Computed values

| Formula | Symmetry | Functional | Volume [Å³/atom] | measured |
|---|---|---|---|---|
| tetragonal ordered Cs0.5Rb0.5PbI3 | No. 123 | PET-OMAD-S (machine-learned potential) | 49 | - |
| tetragonal CuInTe2 (copper indium telluride) | No. 122 | PBE+D4 | 30 | volume 29.33 Å³/atom (diffraction) |
| tetragonal Al1 Ca1 La1 O4 | No. 107 | PBE | 12 | - |
| rhombohedral Br1 Dy1 P1 Sn1 | No. 160 | rVV10 | 29 | - |